DFT results

Formula, Space group, System, Theory, Remark, Result, experiment
CrMnTe2, "P4/mmm, #123", "(1 1 0) surface, slab thickness = 5.7 Å", LDA, doubtful: it includes the strain energy of another functional's geometry, surface energy σ 0.5 J/m², -
Al3PSb2, "Cm, #8", "substitutional germanium on the phosphorus site (GeP), sublattice concentration 1/5", PET-MAD-S 1.6 (machine-learned potential), -, substitutional energy 1.6 eV, -
GeSi, "Imm2, #44", "neutral vacant germanium site (VGe), Si-rich chemical potentials, 32 atoms per supercell, biaxial ε_∥ = +1.2% in (110)", PET-OMAD-S (machine-learned potential), -, E_form 3.3 eV, -
ferroelectric LiNbO3, -, "(11-20) surface, slab thickness = 10.4 Å", HSE06@PBE, -, calculated E_g (direct) 5.039 eV, "bulk LiNbO3 (R3c): smallest direct gap = 3.8 eV (single crystal, optical absorption)"
MoN2W, "P6_3/mmc, #194", "neutral nitrogen self-interstitial (N_i), 32-atom cell, chemical potentials of the pure elements", revPBE, doubtful: it includes the strain energy of another functional's geometry, E_form 5.3 eV, -
O2Si, "Fd-3m, #227", -, PBE+D3(BJ), -, calculated electronic band gap 5.4 eV, "O2Si (P3221): optical gap = 8.5 eV (the onset of absorption, not the exciton's peak, at 80 K, by optical absorption, on a single crystal)"
diamond cubic Si, -, "(1 1 1) surface, 12.6 Å layer with hydrogen surface passivation", PBE, -, "distance between the slab's top and bottom atomic planes, not counting H 10.19 Å; d_min (non-H atoms only) 2.358 Å", -
gamma-Ni, -, "(0 0 1) surface, slab thickness = 5.2 Å", PBE, -, net magnetization 0.7 μB/atom, -
cubic F6ZnZr, -, "substitutional oxygen on the fluorine site (OF), 16.7% O doping", PBE, -, total magnetic moment per cell 1 μ_B; largest atomic spin magnetic moment 0.748 μ_B, -
CdHg5Te6, P31m, "neutral Cd-on-Te antisite (site 2 of 3), 36-atom cell, from the pure elements", PBE, doubtful: it includes the strain energy of another functional's geometry, E_form 1.5 eV, -
AsI3, -, sheet, HSE06, -, E_vac − E_VBM 6.6 eV, -
CdCsSe3Y, "Cmcm, #63", -, HSE06@PBE, -, calculated max. energy gap near E_F 3.121 eV; calculated HOMO-LUMO gap 3.121 eV, "optical gap = 2.54 eV (for light along the 11.1 Å axis, at an unstated temperature, by optical absorption, on a single crystal)"
AsSb2Y3, "Immm, #71", -, SevenNet-l3i5 (machine-learned potential), -, aggregate shear-wave velocity V_S 2.324 km s⁻¹; Debye temperature from elastic wave velocities 253.3 K, -
Ga2PAs, P3m1, "(11-20) surface, 5.9 Å film", PBEsol, -, calculated electronic band gap 0.9 eV, "bulk GaP0.5As0.5 (alloy, F-43m): band gap = 2.05 eV"
WMoGeSi3, Amm2, "(010) surface, 9.1 Å film", PBEsol, -, surface energy σ 2.3 J/m², -
NiAs-type PtSn, P63/mmc, "(11-20) surface, 4.1 Å film", PBEsol, -, surface energy σ 1.1 J/m², -
cubic diamond (C), -, -, HSE06, -, calculated electronic band gap 5.3 eV, band gap = 5.5 eV (diamond)
Cu2HfSi4Zr, "P4mm, #99", "substitutional germanium on the silicon site (GeSi) (site 1 of 3), sublattice concentration 1/16", PBE, -, cell length a 3.706 Å; lattice constant c 9.047 Å; average nearest-neighbor distance at the 4-coordinate dopant site 2.493 Å; relative change in mean atomic volume 0.469 %, -
zinc-blende InP, -, "(1 1 0) surface, slab thickness = 12.5 Å", PBEsol, -, electron affinity (EA) 4.1 eV, "electron affinity = 4.4 eV ((110) face, derived from the photoelectric threshold)"
P2Sb, "P2_1/m, #11", "sheet, 1L", LDA, -, formation energy per atom 0.4 eV atom⁻¹, -
Nb3W3C5, Cm, "Sc substituting for Nb (site 1 of 2), 16.7% Sc", r2SCAN, -, "near-Fermi-level density of states (DOS, window half-width ≈ 0.4 eV) 0.342 states/eV per atom", -
Sn3Si5Ge8, Pmm2, "V substituting for Si (site 3 of 4), 1 in 10", LAK, "doubtful: the moment doesn't fit the electron count, so bands are partly filled on this k-mesh", total magnetic moment per cell 1.762 μ_B; largest atomic spin magnetic moment 1.961 μ_B, -
N2TaW, "P3m1, #156", "(11-20) surface, slab thickness = 7.5 Å", PBEsol, -, "near-Fermi-level density of states (DOS, window half-width ≈ 0.2 eV) 0.459 states/eV per atom", -
C8GeSi4Sn3, "R3m, #160", -, PBEsol, -, formation energy per atom 0.3 eV atom⁻¹, -
Ag6InSn, P4/mmm, "neutral In vacancy, 32-atom cell", r2SCAN, doubtful, "near-Fermi-level density of states (DOS, window half-width ≈ 0.4 eV) 0.266 states/eV per atom", -
delta′-NTi2, -, "(0 0 1) surface, slab thickness = 13.2 Å", PBEsol, -, "near-Fermi-level density of states (DOS, window half-width ≈ 0.2 eV) 0.583 states/eV per atom", -
Ag, Fm-3m, "(001) surface, 12.2 Å film", SCC-DFTB (tight binding), -, surface energy σ 1.2 J/m², Ag (Fm-3m): mean surface energy = 1.14 J/m² (crystal-vapor)
As2CaCo2, "I4/mmm, #139", "substitutional copper on the cobalt site (CuCo), sublattice concentration 1/10", r2SCAN, -, "near-Fermi-level density of states (DOS, window half-width ≈ 0.4 eV) 0.468 states/eV per atom; spin polarisation near the Fermi level -4.46 %; total magnetic moment per cell 8.625 μ_B; largest atomic spin magnetic moment 1.109 μ_B", -
orthorhombic PtSi, Pnma, -, PET-OMAD-S (machine-learned potential), -, volume per atom 15 A^3/atom, volume = 14.95 Å³/atom (diffraction)
CN3Ti4, "P4/mmm, #123", -, LDA, doubtful: it includes the strain energy of another functional's geometry, formation energy per atom -2.1 eV atom⁻¹, -
LiMnAs, P4/nmm, "(100) surface, 3.8 Å film", PBEsol, not the ground state, net magnetization 1.0 μB/atom, -
Al3AsSb2, "Imm2, #44", -, LDA, -, directional harmonic mean hole mass ⟨1/m_h*⟩⁻¹ 0.191 m0; Hill-averaged shear modulus G_H 32.70 GPa; aggregate Young's modulus Y (VRH) 83.34 GPa, -